{"compound": "PbF2", "space_group": "Fm-3m", "method": "DFT-PBEsol", "isotropic shear modulus [GPa]": 24.1, "isotropic Young's modulus [GPa]": 65.3, "isotropic Poisson's ratio": 0.357, "elastic constant C11 [GPa]": 112, "elastic constant C12 [GPa]": 58.3, "elastic constant C13 [GPa]": 58.3, "observed": "shear modulus 22.43 GPa (fluorite, single crystal, 298 K, Hill average of single-crystal constants, resonance), Young's modulus 60.6 GPa (β), Poisson's ratio 0.33 (β), C11 88.8 GPa (cubic, single crystal, 300 K), C12 46 GPa (cubic)"}
{"compound": "alpha-AgGaO2", "method": "B3LYP", "isotropic shear modulus [GPa]": 50.3, "isotropic Young's modulus [GPa]": 135, "isotropic Poisson's ratio": 0.343, "elastic constant C11 [GPa]": 233, "elastic constant C12 [GPa]": 88.9, "elastic constant C13 [GPa]": 66.6}
{"compound": "D03 Fe3Ga", "method": "optB88-vdW", "isotropic shear modulus [GPa]": 48.7, "isotropic Young's modulus [GPa]": 134, "isotropic Poisson's ratio": 0.374, "elastic constant C11 [GPa]": 186, "elastic constant C12 [GPa]": 171, "elastic constant C13 [GPa]": 171}
{"compound": "alpha-Gd", "method": "HSE06+D3", "isotropic shear modulus [GPa]": 30.8, "isotropic Young's modulus [GPa]": 73.9, "isotropic Poisson's ratio": 0.201, "elastic constant C11 [GPa]": 86.9, "elastic constant C12 [GPa]": 26.1, "elastic constant C13 [GPa]": 14.9, "observed": "shear modulus 21.8 GPa (CRC handbook value), Young's modulus 56.2 GPa (low reliability), Poisson's ratio 0.259 (hcp, 300 K), C11 67.83 GPa (single crystal, 300 K), C12 24.99 GPa (hexagonal, single crystal, 298 K), C13 20.73 GPa (single crystal, 300 K)"}